C2H6SeSCl2 (P21): calculated and measured properties

Volume: calculated: HSE06+D3 14.46 Å³/atom; rVV10 14.01 Å³/atom; r2SCAN+rVV10 13.79 Å³/atom; r2SCAN+D3(BJ) 13.96 Å³/atom | lab: 13.97 Å³/atom (100 K, diffraction)